Calculated properties

When a (110)-oriented W4Mo5 surface (space group I4/mmm, no. 139) (13.3 Å film) is calculated with GGA-PBEsol, the surface energy is 3.27 J/m².

When a (100)-oriented MnCo3 surface (space group I4/mmm, no. 139) (3.5 Å film) is calculated with HSE06 hybrid DFT (remark: doubtful: it includes the strain energy of another functional's geometry), the surface energy is 1.33 J/m².

We ran r2SCAN meta-GGA on the (001) surface of Lu4Hf3O12 (space group P-1) (12.4 Å film) and found that its surface energy is 1.85 J/m².

When a (010)-oriented Ag2HgSiS3Te surface (space group Cm, no. 8) (7.9 Å film) is calculated with r2SCAN meta-GGA, the surface energy is 0.24 J/m².

We ran HSE06 hybrid DFT on a (110)-oriented Ta5W4Al surface (space group P4/mmm, no. 123) (9.2 Å film) (remark: doubtful: it includes the strain energy of another functional's geometry) and found that its surface energy is 2.94 J/m².

We ran PET-OMAD-S (machine-learned potential) on the (110) surface of AuAlS2 (space group P2/c) (6.3 Å film) and found that its surface energy is 0.50 J/m².

When a (100)-oriented In2GaP2Sb surface (space group I-4m2, no. 119) (10.5 Å film) is calculated with PBEsol+D3(BJ) (remark: doubtful: it includes the strain energy of another functional's geometry), the surface energy is 0.79 J/m².

When a (110)-oriented Fe4Ge surface (space group I4/m, no. 87) (8.7 Å film) is calculated with HSE12s (remark: doubtful: it includes the strain energy of another functional's geometry), the surface energy is 2.11 J/m².

We ran optB88-vdW on the (010) surface of SrYAuSe3 (space group P21/m) (8.2 Å film) (remark: doubtful: it includes the strain energy of another functional's geometry) and found that its surface energy is 0.67 J/m².

When a (0001)-oriented Co3Ga2Al2 surface (space group R-3m, no. 166) (19.2 Å film) is calculated with HISS (remark: doubtful: it includes the strain energy of another functional's geometry), the surface energy is 1.65 J/m².

When the (11-20) surface of IrCu3 (space group R-3m) (6.5 Å film) is calculated with r2SCAN meta-GGA, the surface energy is 2.15 J/m².

We ran r2SCAN meta-GGA on a (100)-oriented Fe4Ni5 surface (space group I4/mmm, no. 139) (7.5 Å film) and found that its surface energy is 2.58 J/m².

We ran r2SCAN meta-GGA on the (10-10) surface of PtAs (space group P63/mmc) (10.1 Å film) and found that its surface energy is 0.64 J/m².

When a (010)-oriented ZnInGeAs3 surface (space group Cm, no. 8) (6.1 Å film) is calculated with HSE06 hybrid DFT (remark: doubtful: it includes the strain energy of another functional's geometry), the surface energy is 0.61 J/m².

When the (001) surface of Nb2Cu (space group P4/nmm) (9.0 Å film) is calculated with vdW-DF-cx (remark: doubtful: it includes the strain energy of another functional's geometry), the surface energy is 3.35 J/m².

When a (110)-oriented Sr3Ca4Zn surface (space group P4/mmm, no. 123) (11.0 Å film) is calculated with r2SCAN meta-GGA, the surface energy is 0.43 J/m².

When a (11-20)-oriented RhPtCu2 surface (space group R3m, no. 160) (8.0 Å film) is calculated with GGA-PBEsol, the surface energy is 2.26 J/m².

We ran MEAM (force field) on the (0001) surface of Pt (space group P63/mmc) (11.5 Å film) and found that its surface energy is 1.65 J/m². Experimentally, Pt (Fm-3m) has a mean surface energy of 2.49 J/m² (by extrapolating the liquid's surface tension to 0 K).

When a (010)-oriented Hf3Rh2CuGaAl2 surface (space group Amm2, no. 38) (6.2 Å film) is calculated with r2SCAN+SOC (remark: doubtful: it includes the strain energy of another functional's geometry), the surface energy is 2.31 J/m².

When the (110) surface of Mg5ZnGa4 (space group P4/mmm) (9.3 Å film) is calculated with GGA-PBEsol (remark: doubtful: the cells may differ in a second way, such as a distortion that only some of them made, so their differences needn't come from the stated change), the surface energy is 0.71 J/m².

When a (110)-oriented Y2CoZn surface (space group Fm-3m, no. 225) (9.6 Å film) is calculated with r2SCAN+rVV10 (remark: doubtful: it includes the strain energy of another functional's geometry), the surface energy is 1.35 J/m².

When a (11-20)-oriented Ga3BN3P surface (space group P3m1, no. 156) (7.9 Å film) is calculated with WC (remark: doubtful: it includes the strain energy of another functional's geometry), the surface energy is 1.58 J/m².

When a (001)-oriented LaPb surface (space group I41/amd, no. 141) (5.5 Å film) is calculated with DFT-LDA (remark: doubtful: it includes the strain energy of another functional's geometry), the surface energy is 0.68 J/m².

When a (100)-oriented Sr4SbTe2Cl surface (space group I4/mmm, no. 139) (9.8 Å film) is calculated with r2SCAN meta-GGA, the surface energy is 0.35 J/m².